[DFT-r2SCAN] CuLaTeS (space group P21/c): ρ = 6.31 g/cc, E_hull (compound itself excluded from the hull) = -10 meV per atom, E_coh per atom = 4.76 eV/atom
[r²SCAN+rVV10] A15 IrV3, (210)-oriented surface: γ_surf = 3.54 J/m2
[DFT-r2SCAN] CdPtF6 (space group R-3): V/N = 13.8 Å³/atom [experiment: volume 13.82 Å³/atom (diffraction)]
[r²SCAN+rVV10] RbHgNO3Cl2 (space group P63/mmc), (0001)-oriented surface: electron affinity E_ea calculated with a semilocal XC functional = 2.71 eV, E_vac − E_VBM (semilocal DFT) = 6.49 eV
[DFT-r2SCAN] InPd5Se2 (space group I4/mmm): net magnetic moment μ = 0.00 Bohr magnetons per atom
[DFT-r2SCAN] Dy3Rh2Ga9 (space group Immm): ΔH_f = -0.76 eV/atom
[r²SCAN+U+rVV10] Mn3NiO8 (space group R-3m): elastic shear modulus = 53 GPa, E = 131 GPa
[DFT-HSE06] TlCuTe2 (space group I-42d): V/N = 31.4 Å³/atom
[DFT-r2SCAN] Ag2HgSiSe2S2 (space group C2): ρ = 5.80 g/cc, E_hull (compound itself excluded from the hull) = 37 meV per atom, E_coh per atom = 3.09 eV/atom
[r²SCAN+D4] SbTe (space group P-3m1), (0001)-oriented surface: E_vac − E_VBM = 4.44 eV
[DFT-r2SCAN] PtZr26P27 (space group Fm-3m): elastic shear modulus = 78 GPa, E = 199 GPa
[DFT-r2SCAN] La4Mg (space group I4/mmm): elastic shear modulus = 19 GPa, E = 46 GPa
[r²SCAN+rVV10] SbAsTe3 (space group C2/m), (40-1)-oriented surface: γ_surf = 0.28 J/m2
[r²SCAN+rVV10] Mg2VRh5B2 (space group P4/mbm): ρ = 8.38 g/cc, E_hull (compound itself excluded from the hull) = 7 meV per atom, E_coh per atom = 5.60 eV/atom, density of states at the Fermi level = 0.27 per eV per atom
[r²SCAN+rVV10] BaTiO3 (space group Amm2): computed energy band gap = 2.56 eV [experiment: BaTiO3 (tetragonal, P4mm): band gap 3.2 eV]
[DFT-HSE06] Ti3VN2 (space group Cmcm): computed energy band gap = 0.00 eV
[r²SCAN+U, at the excited state's structure] Tl2LaCl5 (space group Pnma): energy depth of the 5d state of trivalent cerium below the conduction-band edge = 0.68 eV
[r²SCAN+rVV10] Bi2TeS2 (space group R3m): energy cost of exfoliation per unit area (ΔE_exf) = 20.1 meV Å⁻², single-layer E_vac − E_VBM (E_vac − E_F for a metal) = 6.115 eV, total magnetic moment per area of an isolated single layer = 0 μB per nm², computed monolayer E_g,dir − E_g = 0.14 eV, computed band gap increase from bulk to freestanding monolayer = 0.41 eV
[RPBE against the same mixture relaxed again] RuVTe3 (space group P21/m), compare: mixture: RPBE energy relative to the mixture of competing phases = 49 meV per atom
[DFT-r2SCAN] Au4K3 (space group Cmcm), (130)-oriented surface: WF = 2.51 eV
[DFT-r2SCAN] In2Zn4O7 (space group P63/mmc): net magnetic moment μ = 0.00 Bohr magnetons per atom
[vdW-DF-cx] Sn5Te4Se (space group R-3m): net magnetic moment μ = 0.00 Bohr magnetons per atom
[r²SCAN+U] Mn3Ca2O8 (space group C2/m), (31-1)-oriented surface: energy of adsorption of NH3 at a metal or metalloid ion site = -1.24 eV
[r²SCAN+rVV10] sillenite-type TiBi12O20, (110)-oriented surface (remark: about 0.3 eV less on a face of like energy): electron affinity E_ea calculated with a semilocal XC functional = 2.87 eV, E_vac − E_VBM (semilocal DFT) = 5.62 eV